First-principles data

Q: What does mBJ give for YTaO4 in P-4m2 (at 2.5 GPa)?
A: The theoretical E$_{g}$ (direct) is 4.310 eV.
Experiment gives YTaO4 (C2/c) at ambient pressure a band gap of 5.0 eV (transmittance).